compound & symmetry & case & theory & result & observed \\
\hline
Sb4SeTe5 & C2/m & - & PBE+D3(BJ) & unit-cell parameter a 7.326 Å; lattice constant b 4.233 Å; lattice parameter c 19.86 Å & - \\
Hg3 Se1 Te2 & P3m1, no. 156 & - & DFT (PBEsol) & unit-cell parameter a 4.524 Å; lattice parameter c 11.07 Å & - \\
Ge1 Si3 & P3m1, no. 156 & phosphorus on the silicon site (P_Si) (site 8 of 9), 1 in 27 & DFT (PBEsol) & unit-cell parameter a 3.867 Å; lattice parameter c 19.06 Å; mean dopant–neighbour distance over the 4 closest atoms 2.373 Å; atomic volume change ΔΩ/Ω_0 -0.182 % & - \\
I4 K1 Na3 & Pm-3m, no. 221 & - & r2SCAN meta-GGA & unit-cell parameter a 6.642 Å & - \\
Al5 Mo1 & R-3c, no. 167 & - & r2SCAN meta-GGA & unit-cell parameter a 4.904 Å; lattice parameter c 26.19 Å & a = 4.951, c = 26.23 Å (diffraction) \\
Al1 La6 Mg1 & P4/mmm, no. 123 & lead on the magnesium site (Pb_Mg), 1 in 4 & DFT (PBEsol) & unit-cell parameter a 4.945 Å; lattice parameter c 9.909 Å; mean dopant–neighbour distance over the 12 closest atoms 3.507 Å; atomic volume change ΔΩ/Ω_0 -0.197 % & - \\
C2 Ta1 V1 & P4/mmm, no. 123 & - & DFT (PBEsol) & unit-cell parameter a 3.055 Å; lattice parameter c 4.298 Å; density 10.60 g/cm³; mean NN distance 2.149 Å; minimum distance between any two atoms 2.149 Å & - \\
Ge5 Si3 & P3m1, no. 156 & - & DFT (PBEsol) & unit-cell parameter a 3.943 Å; lattice parameter c 12.94 Å & - \\
Mg3CuO4 & Pm-3m & - & DFT (PBEsol) & unit-cell parameter a 4.198 Å & - \\
fcc Pd & - & - & DFT (PBE) & unit-cell parameter a 3.944 Å & a = 3.89 Å (fcc) \\
Mo1 Te4 W1 & P2_1/m, no. 11 & - & PBE+D3(BJ) & unit-cell parameter a 6.297 Å; lattice constant b 3.474 Å; lattice parameter c 13.35 Å; β (conventional cell) 94.07 degrees & - \\
Se1 Te1 Zn2 & P3m1, no. 156 & aluminum on the zinc site (Al_Zn) (next to 1 Se and 3 Te), 25% Al & r2SCAN meta-GGA & unit-cell parameter a 4.294 Å; lattice parameter c 6.636 Å; mean dopant–neighbour distance over the 4 closest atoms 2.580 Å; atomic volume change ΔΩ/Ω_0 3.313 % & - \\